Computed values

## PtGeSeTe (P4/mmm)
DFT-PBEsol results
remark: without LO-TO splitting
highest optical phonon frequency at Γ: 191 cm-1

## WZrS2Te2 (Pm), +2.4% uniaxial strain along [010]
r2SCAN+rVV10 results
density of states within about 0.4 eV of the Fermi energy: 0.295 states/eV per atom

## PdRb2F6 (Fm-3m), -2% (001) biaxial strain
DFT-PBEsol results
volumetric mass density: 4.246 g/cm^3
mean nearest-neighbor separation: 2.159 Å
shortest Rb–neighbor distance in the first coordination shell: 2.976 Å
largest Rb–ligand distance in the first coordination shell: 3.026 Å
out-of-plane strain normal to (001): 1.661 %

## Al3Ga2P4As (R3m)
PET-MAD-S 1.6 (machine-learned potential) results
lowest zone-centre optic mode frequency (negative when imaginary): 56.07 cm-1

## FeB-type hafnium monosilicide (Pnma), uniaxial [100] strain of -2%
DFT-PBEsol results
calculated band-gap energy: 0.00 eV

## WVS2Se2, two-dimensional crystal
DFT-PBE results
remark: doubtful: this method may have relaxed the cell to another structure than the given one
work function φ: 5.25 eV

## CuPt-ordered GaInAs2 (R3m)
DFT-PBE results
remark: doubtful
c44: 27.40 GPa
νH: 0.264
Vickers hardness predicted by an empirical model: 4.496 GPa
vL (polycrystal): 4.224 km/s
aggregate shear-wave velocity VS: 2.393 km/s
Debye temperature derived from elastic moduli: 265.1 K

## Zr2HfN3 (P-3m1)
PET-OMAD-S (machine-learned potential) results
remark: without LO-TO splitting
highest optical phonon frequency at Γ: 551 cm-1

## CrAl3O6 (R3)
DFT-PBE results
calculated band-gap energy: 2.47 eV

## LaThRu6B4 (P6/mmm)
DFT-r2SCAN results
volume: 13.5 Å3/atom

## GeBi2Te4, two-dimensional crystal, isotropic in-plane strain of +3%
DFT-PBEsol results
lowest zone-centre optic mode frequency (negative when imaginary): 28.02 cm-1

## Ta2ZrC3 (P2_1/m), uniaxial [001] strain of -0.5%
DFT-PBEsol results
volume: 11.4 Å3/atom

## Cr2WMoN4 (P3m1), -3% biaxial strain in the (0001) plane, other dimensions held
DFT-PBE results
density of states within about 0.2 eV of the Fermi energy: 0.509 states/eV per atom
strain energy: 45.27 meV per atom
⟨σ∥⟩ (tension positive): -27.86 GPa

## Ga2NAs (Cm), -1% (001) biaxial strain
vdW-DF-cx results
calculated band-gap energy: 0.00 eV

## GeSi5N8 (R-3m), (0001)-plane biaxial strain: -3%, cell clamped out of plane
GFN1-xTB (tight binding) results
strain energy: 32.56 meV per atom
⟨σ∥⟩ (tension positive): -20.25 GPa

## alpha-dititanium trioxide, uniaxial [0001] strain of +1.5%
DFT-PBEsol results
volume: 10.3 Å3/atom
lab value: unstrained Ti2O3 (R-3c): volume = 10.53 Å³/atom (diffraction)

## NiPtFeMn (Pmmm), -1.5% (010) biaxial strain
DFT-PBE results
remark: not the ground state
density of states within about 0.2 eV of the Fermi energy: 1.050 states/eV per atom
degree of spin polarisation around EF: 26.08 %
maximum local spin moment: 2.618 Bohr magnetons

## Ir3LaGe2 (P6/mmm), uniaxial ε_[1-100] = +3%, ε⊥ = 0
DFT-r2SCAN results
remark: without LO-TO splitting
highest optical phonon frequency at Γ: 256 cm-1

## CdCaPF (P4/nmm)
WC results
bulk modulus B0: 66 GPa

## ScGe2SbTe5 (P3m1)
DFT (LDA) results
volume: 28.1 Å3/atom

## Zn3MgO4 (Amm2), uniaxial [010] strain of -2.4%
DFT-PBEsol results
strain energy: 2.593 meV per atom
σ_uniaxial (tensile > 0): -2.840 GPa

## VTe (Cmcm)
WC results
maximum local spin moment: 2.038 Bohr magnetons

## ZrHf4S10 (C2/m)
DFT-PBEsol results
volume: 18.2 Å3/atom

## Ta4CN (P312), -0.8% (11-20) biaxial strain
DFT-PBEsol results
volume: 13.2 Å3/atom

## Ga3AlN4 (P3m1), uniaxial [11-20] strain of -0.75%
GFN1-xTB (tight binding) results
lowest zone-centre optic mode frequency (negative when imaginary): 72.34 cm-1

## TaNbCo6 (P4/mmm)
PET-OMat-S (machine-learned potential) results
remark: without LO-TO splitting
highest optical phonon frequency at Γ: 246 cm-1

## As3N5 (Imm2), (100)-plane biaxial strain: +2.4%, cell clamped out of plane
r2SCAN+rVV10 results
hole effective mass mh* harmonically averaged over directions: 1.375 m0
strain energy: 6.453 meV per atom
⟨σ∥⟩ (tension positive): 4.027 GPa

## VBiO2Se2 (P-6m2)
DFT (LDA) results
calculated band-gap energy: 0.00 eV

## Ge2PbC3, sheet, +4.8% biaxial strain in its plane
DFT-PBEsol results
remark: doubtful
work function φ: 4.39 eV

## MoNbSe2Te2 (P-6m2)
rev-vdW-DF2 results
density of states within about 0.2 eV of the Fermi energy: 0.597 states/eV per atom

## Pt4AgAuIn2 (P4/mmm)
DFT-PBE results
density of states within about 0.2 eV of the Fermi energy: 0.214 states/eV per atom

## In2PSb (R3m), pressurized to 3 GPa
DFT-PBEsol results
a-axis lattice constant: 4.290 Å
lattice parameter c: 21.18 Å
volumetric mass density: 5.642 g/cm^3
mean nearest-neighbor separation: 2.572 Å
shortest In–neighbor distance in the first coordination shell: 2.503 Å
largest In–ligand distance in the first coordination shell: 2.759 Å